Simulation summary

r²SCAN predicts that corundum-type In2O3 (R-3c) has a volume of 12.8 Å³/atom. Measurements on it find a volume of 12.61 Å³/atom (diffraction). r²SCAN predicts that Mg3Se2S (P-3m1) has a net magnetic moment of 0.00 μB/atom. r²SCAN predicts that NiHf2N2 (P-3m1) has a shear modulus of 29 GPa and a Young's modulus of 82 GPa. r2SCAN+U gives AlVO3 (R3c) a volume of 9.3 Å³/atom. r²SCAN predicts that Li2Cr2O7 (C2/c) has a density of 2.68 g/cm³, an energy above competing phases of -7 meV/atom and a cohesive energy of 4.71 eV/atom. r2SCAN+U+rVV10 predicts that CoSeO3·H2O (P21/c) has a net magnetic moment of 0.00 μB/atom. r2SCAN+rVV10 predicts that Ba3Br4Cl2 (P1) has a bulk modulus of 34 GPa. r2SCAN+U predicts that inverse trirutile Cr2WO6 (P42/mnm) has a formation energy of -2.32 eV/atom.